Hg2GeTe4 (space group I-4) by r2SCAN+SOC → formation energy -0.17 eV per atom
Ga3NiHf2 (space group R-3m) by hybrid DFT (HSE06) (remark: without LO-TO splitting) → highest zone-center phonon 301 cm⁻¹
ZnAuTi4 (space group P4/mmm) by PET-OMat-S (machine-learned potential) → lowest optical phonon at the zone centre (negative if imaginary) 78.63 cm⁻¹
zinc silicate (Zn2SiO4) (space group I-42m), [001] axis strained uniaxially by +0.5% by MACE-MPA-0 (machine-learned potential) → volume 12.9 Å³ per atom; vs observed: unstrained Zn2SiO4 (R-3): volume 12.46 Å³/atom (diffraction)
Ru9MoNb2 (space group P-3m1) by hybrid DFT (HSE06) → density of states within about 0.4 eV of the Fermi level 0.826 states/eV per atom, highest zone-centre vibration of the computed cell 224.1 cm⁻¹, energy of mixing from NbRu3 and MoRu3 in the Pm-3m structure -2.757 meV/atom
InPd2Mg3 (space group P4/mmm) by MACE-MPA-0 (machine-learned potential) → elastic constant C44 35.28 GPa, Poisson's ratio (Hill average) 0.319, longitudinal speed of sound in a polycrystal 3.879 km/s, transverse speed of sound in a polycrystal 2.001 km/s, elastic Debye temperature 252.8 K
Pt2NbMg (space group P4/mmm) by PET-OMat-S (machine-learned potential) → bulk modulus 158 GPa
MgTlBiCl6 (space group P312) by rMS-RPBEl → hole mass (harmonic mean over directions) 3.345 m_e
AlAg2Ca2 (space group Immm) by BEEF-vdW → density of states within about 0.2 eV of the Fermi level 0.442 states/eV per atom
IrAu3 (space group I4/mmm) by PET-MAD-S 1.6 (machine-learned potential) → volume 16.6 Å³ per atom
AuMgCsS2 (space group Cmme) by hybrid DFT (HSE06) → theoretical band gap 3.07 eV
NbHfZr2Se8 (space group C2/m), under biaxial strain of -1% in the (100) plane by optPBE-vdW → theoretical band gap 0.00 eV
L10 titanium aluminide, [001] axis strained uniaxially by -2% by hybrid DFT (HSE06) (remark: without LO-TO splitting) → highest zone-center phonon 311 cm⁻¹
Ba2AuO2Br (space group R-3m) by DFT (r2SCAN) → density 5.964 g/cm³, mean distance to the nearest neighbour 2.437 Å, lattice constant a 4.338 Å, lattice constant c 29.91 Å, mean distance from the Au site to its 2 nearest neighbours 2.006 Å
Sn2ZrS2Se4 (space group P3m1), [0001] axis strained uniaxially by -2.4% by MACE-MPA-0+D3(BJ) (machine-learned potential) → lowest optical phonon at the zone centre (negative if imaginary) 20.31 cm⁻¹
Mg2STe (space group P3m1), [0001] axis strained uniaxially by -1% by DFT-PBEsol → theoretical band gap 1.50 eV
Cd2MgBeTe3Se (space group Cm) by DFT-PBEsol → bulk modulus 46 GPa
hcp iridium, under biaxial strain of +3.6% in the (11-20) plane by DFT (r2SCAN) → strain normal to the (11-20) plane -2.197 %
AgCu2Ti (space group P4mm) by MACE-MPA-0 (machine-learned potential) → lowest optical phonon at the zone centre (negative if imaginary) 91.26 cm⁻¹
Zn2LaBaSi2 (space group C2/m) by r2SCAN+SOC → density of states within about 0.4 eV of the Fermi level 0.468 states/eV per atom
zirconium trisulfide (ZrS3) (space group P21/m), [100] axis strained uniaxially by +1% by PET-OMat-S+D3(BJ) (machine-learned potential) → volume 20.3 Å³ per atom
IrSrNaH6 (space group P3m1) by DFT-PBEsol → formation energy -0.51 eV per atom
nickel germanide (NiGe) (space group Pmmn) by DFT (r2SCAN) → density of states within about 0.2 eV of the Fermi level 0.298 states/eV per atom, mean Fermi velocity 6.196 10⁵ m/s
ZnNiHfMg (space group F-43m) by PBEsol+DMFT → theoretical band gap 0.00 eV
NbTiHf2N4 (space group P2/m) by DFT-PBEsol → formation energy -1.71 eV per atom
SbInO3 (space group Pna21) by hybrid DFT (HSE06) (remark: doubtful: it includes the strain energy of another functional's geometry) → formation energy -1.34 eV per atom
TiPdIrAu (space group I-4m2) by DFT (r2SCAN) → density 14.77 g/cm³, mean distance to the nearest neighbour 2.765 Å, lattice constant a 4.001 Å, lattice constant c 7.633 Å, mean distance from the Ir site to its 12 nearest neighbours 2.786 Å
Hg4MgS3Te2 (space group R3m) by DFT (r2SCAN) → lowest optical phonon at the zone centre (negative if imaginary) 15.73 cm⁻¹
MoNaCsCl6 (space group P312), under biaxial strain of -1.2% in the (0001) plane by MACE-MPA-0 (machine-learned potential) → energy relative to the unstrained cell 0.443 meV/atom, mean in-plane stress, positive in tension -0.166 GPa
Mo4HfSc (space group F-43m), at p = 2.5 GPa by DFT (r2SCAN) → volume 17.7 Å³ per atom
orthorhombic tungstic oxide (space group Pbcn), at p = 12 GPa by SevenNet-0 (machine-learned potential) → volume 12.2 Å³ per atom; vs observed: WO3 (P21/c) at ambient pressure: volume 13.24 Å³/atom (diffraction)
V2LuYSe8 (space group I-4) by DFT (r2SCAN) → lowest optical phonon at the zone centre (negative if imaginary) 45.88 cm⁻¹